At the r2SCAN+SOC level, Nb₃B₄ in No. 71 (-0.8% biaxial strain in the (100) plane) shows a volume per atom of 10 Å³/atom. When unstrained Nb3B4 (Immm) is measured, the volume is 10.97 Å³/atom (diffraction).
At the DFT-PBEsol level, AlInMgO₄ in No. 160 (+1% uniaxial strain along [0001]) shows a volume per atom of 11 Å³/atom.
At the DFT-r2SCAN level, AlB₂ in No. 191 shows a volume per atom of 8 Å³/atom.
According to DFT-PBEsol, chalcopyrite LiInTe2 in I-42d has a volume per atom of 32 Å³/atom.
According to PET-OMAD-S (machine-learned potential), AlBP2 in R3m (at 1.5 GPa) has a volume per atom of 16 Å³/atom.
According to DFT-r2SCAN, ZrZnPb2 in P4/mmm (at 1.5 GPa) has a volume per atom of 23 Å³/atom.
According to r2SCAN+D3(BJ), TaCs₃O₂S₂ in No. 44 (at 2 GPa) has a volume per atom of 30 Å³/atom.
According to LAK, TiMnSb in P4/nmm has a volume per atom of 18 Å³/atom.
At the MACE-MPA-0 (machine-learned potential) level, FePtCa₂N in No. 123 shows a volume per atom of 18 Å³/atom.
According to vdW-DF-cx, Ni3PtSi8 in Pm-3m has a volume per atom of 14 Å³/atom.
According to DFT-r2SCAN, Ge5Sn in P3m1 has a volume per atom of 25 Å³/atom.
At the rVV10 level, SbAsTeSe₂ in No. 8 shows a volume per atom of 29 Å³/atom.
At the DFT-r2SCAN level, BeBa₂N₂ in No. 139 shows a volume per atom of 20 Å³/atom.
At the PET-OMAD-S (machine-learned potential) level, Al₃Ru₂Ca in No. 123 shows a volume per atom of 16 Å³/atom.
According to DFT-PBEsol, Ca4Rh2NiPdZn2 in Cm has a volume per atom of 20 Å³/atom.
At the DFT-HSE06 level, SnZn₂Ti₂ in No. 65 shows a volume per atom of 17 Å³/atom.